DFT results

formula & space group & case & theory & result & measured \\
\hline
Ni$_7$Cd & Fm$\bar{3}$m, cubic & on the lattice of Ni7Zn & TM & calculated E$_{gap}$ 0.0 eV & - \\
Fe$_5$Sn & P$\bar{3}$m1, trigonal & - & DFT-PBEsol & volume 12 Å^3/atom & - \\
GeGa$_2$Te$_4$ & R$\bar{3}$m, rhombohedral & - & r²SCAN+rVV10 & volume 27 Å^3/atom & - \\
TiSnPtSe$_6$ & P3m1, trigonal & +2% uniaxial strain along [1-100], other dimensions held & r²SCAN+D3(BJ) & mean distance to the closest neighbouring atom 2.595 Å; minimum first-shell distance around Ti 2.588 Å; longest Ti bond length in the first coordination shell 2.617 Å & - \\
USb$_2$ & Pnma, orthorhombic & - & MACE-MPA-0 (machine-learned potential) & compression modulus 74 GPa & USb2 (tetragonal anti-Cu2Sb type, P4/nmm): bulk modulus = 68.7 GPa (300 K, powder X-ray diffraction in diamond anvil cell) \\
D022 NbNi$_3$ & - & -0.75% biaxial strain in the (001) plane & DFT-r2SCAN & volume 12 Å^3/atom & unstrained NbNi3 (I4/mmm): volume = 12.14 Å³/atom (diffraction) \\
SrNiGa$_6$ & P4/mmm, tetragonal & - & DFT-HSE06 & volume 19 Å^3/atom & - \\
ordered AgAl$_{0.5}$Ga$_{0.5}$Te$_2$ & I$\bar{4}$, tetragonal & - & DFT-PBEsol & electron effective mass m* 0.07 m₀ & - \\